First-principles data

SnSb2Te4 (R-3m), -1.2% uniaxial strain along [11-20] | rev-vdW-DF2 (remark: doubtful: the gap is so narrow that the bands may be crossed or inverted) | calculated smallest direct gap 0.088 eV
argutite (germanium oxide) | GGA-PBE | calculated smallest direct gap 0.557 eV [experiment: band gap = 4.68 eV (rutile, 10 K, optical absorption)]
indium niobate (InNbO4) (P-4m2, No. 115), pressurized to 6 GPa | GW (G0W0@PBE) | calculated smallest direct gap 3.469 eV
SnSi3O8 (Immm, No. 71), +3% equibiaxial strain in (010), other strain components zero | HSE06 | calculated smallest direct gap 4.641 eV
hexagonal sodium antimonide (P6_3/mmc, No. 194), +3% [1-100] uniaxial strain, lateral dimensions fixed | HSE06@PBE | calculated smallest direct gap 0.946 eV [experiment: unstrained Na3Sb (α, P63/mmc): band gap = 1.1 eV]
tantalum(V) oxide (Ta2O5) (Cmmm, No. 65) | GGA-PBE | calculated smallest direct gap 2.780 eV [experiment: Ta2O5 (Amm2): band gap = 4.0 eV (powder, diffuse reflectance)]
3R-MoSSe (R3m), +2% biaxial strain in the (0001) plane | HSE06@PBE | calculated smallest direct gap 1.889 eV
GeZr3O8 (I4/mmm, No. 139) | HSE06 (remark: doubtful: the step to a band edge, which was taken from another method's bands, may not hold here) | calculated smallest direct gap 1.147 eV
CrPS4 (C2/m), spins alternating (110) planes | HSE06 | calculated smallest direct gap 2.646 eV | maximum site-projected spin moment 2.769 μ_B [experiment: CrPS4 (C2/m): optical gap = 1.4 eV (optical absorption edge), ordered moment = 2.8 μB (for Cr, 3 K, neutron powder diffraction)]
PtAs2 (Pa-3) | HSE06+D3(BJ)-ATM | calculated smallest direct gap 1.550 eV
MoWTe4, isolated sheet, uniaxial strain of -0.75% in the sheet plane, transverse to the shortest primitive vector | GGA-PBE | calculated smallest direct gap 1.195 eV
lanthanum scandate (LaScO3) (P3m1, No. 156), pressurized to 4 GPa | HSE06 | calculated smallest direct gap 5.382 eV [experiment: LaScO3 (Pnma) at ambient pressure: band gap = 6.0 eV (onset of optical conductivity)]
InGaAlN3 (P3m1), +2.25% biaxial strain in the (0001) plane | HSE06@PBE | calculated smallest direct gap 1.673 eV
InSc2N3 (I4/mmm, No. 139), [110] axis strained uniaxially by +1.5% | GLLB-SC | calculated smallest direct gap 2.094 eV
SrBaOSe (P4/mmm, No. 123), pressurized to 6 GPa | HSE06 | calculated smallest direct gap 2.844 eV
stannic oxide (SnO2) (Imma, No. 74) | HSE06@PBE | calculated smallest direct gap 3.517 eV [experiment: SnO2 (P42/mnm): band gap = 3.5 eV (approximate)]